Simulation summary

Q: What does MACE-MPA-0+D3(BJ) (machine-learned potential) give for SrCaZr2O6 in P4/mmm?
A: The volume is 14 Å³ per atom.

Q: What does PET-OMAD-S (machine-learned potential) give for wurtzite CdSe in P63mc?
A: The volume is 28 Å³ per atom.
Experimentally, it has a volume of 28.05 Å³/atom (diffraction).

Task: estimate the GFN1-xTB (tight binding) result for Ga₂InN₃ in Cm, No. 8.
Answer: volume 14 Å³ per atom

Q: What does PET-OMat-S (machine-learned potential) give for lutetium nickel borocarbide in I4/mmm, No. 139?
A: The volume is 11 Å³ per atom.

Task: estimate the DFT (PBE) result for TaVSe5 in Pm.
Answer: volume 34 Å³ per atom

Task: estimate the DFT (PBE) result for copper iron tin selenide in Fmm2, No. 42.
Answer: volume 24 Å³ per atom

Task: estimate the DFT (PBEsol) result for zinc-blende AlAs in F-43m.
Answer: volume 23 Å³ per atom
Experimentally, it has a volume of 22.67 Å³/atom (diffraction).

Task: estimate the DFT (PBE) result for Ga5Sc3N8 in P3m1.
Answer: volume 13 Å³ per atom